Simulation summary

Sr₃Ir₂Sn₂ in Pbcm by DFT-HSE06 => calculated bandgap energy 0.0 eV
Gd₃YO₆ in Ia-3 by DFT-HSE06 => calculated bandgap energy 5.3 eV
β′-MoO₃ by DFT-HSE06 => calculated bandgap energy 2.8 eV; vs experimental value: MoO3 (Pnma): band gap 2.9 eV (direct)
MgCd₂Se₃ in Imm2, start: r²SCAN by GW (G0W0 from r²SCAN) => calculated bandgap energy 2.5 eV
diamond-cubic Ge in Fd-3m, start: r²SCAN by GW (G0W0 from r²SCAN) => calculated bandgap energy 0.7 eV
β-InSe in P63/mmc, start: r²SCAN by GW (G0W0 from r²SCAN) => calculated bandgap energy 1.4 eV; vs experimental value: band gap 1.34 eV (as the energy of the lowest free exciton, at 17 K, by optical absorption, on a single crystal)
AlGeTe in R-3m by evGW0 => calculated bandgap energy 1.5 eV
Ba2HfO4 in I4/mmm by DFT-HSE06 => calculated bandgap energy 4.9 eV
Sr2GaTaO6 in I4/m by r²SCAN+rVV10 => calculated bandgap energy 4.6 eV
Sc₂GeTe in R-3m by DFT-HSE06 => calculated bandgap energy 0.0 eV
KNaSmTaO₅ in P4/nmm by DFT-HSE06 (remark: 4f levels left out) => calculated bandgap energy 5.1 eV
ordered TlTe₀.₅S₁.₅ in Pnma by DFT-HSE06 => calculated bandgap energy 1.7 eV; vs experimental value: smallest direct gap 1.61 eV (UV/Vis/NIR absorption)
Ba₈AuBi₅ in I-4 by r²SCAN+rVV10 => calculated bandgap energy 0.8 eV
La3SbO3 in C2/m by DFT-HSE06 => calculated bandgap energy 1.3 eV
Zr₂ZnSb₃ in P-4m2 by DFT-r2SCAN => calculated bandgap energy 0.0 eV
LiDyO₂ in Pnma by DFT-HSE06 (remark: 4f levels left out) => calculated bandgap energy 6.3 eV